an Ir4Si3As2Te3(101) slab in P-1, #2 was studied in r2SCAN+rVV10, where its surface energy equals 1.67 J/m².
Within r2SCAN+rVV10, Ga3AsS3 in Cm, #8 is found to have a formation energy of -0.68 eV per atom.
Experiment gives LiGe (I41/a) a density of 3.75 g/cm³. LiGe in P42/n was studied in r2SCAN+rVV10, where its density equals 3.63 g/cm³, its energy above competing phases equals 202 meV/atom, its cohesive energy equals 2.94 eV/atom and its states at Fermi level equals 0.17 per eV per atom.
Within an estimate of Ce³⁺'s light (PBEsol ΔSCF and a learned potential's force constants, scaled to measurement), Li4SrAl2N4 in P21/c is found to have an estimated energy of Ce³⁺'s 5d-4f emission of 1.67 eV.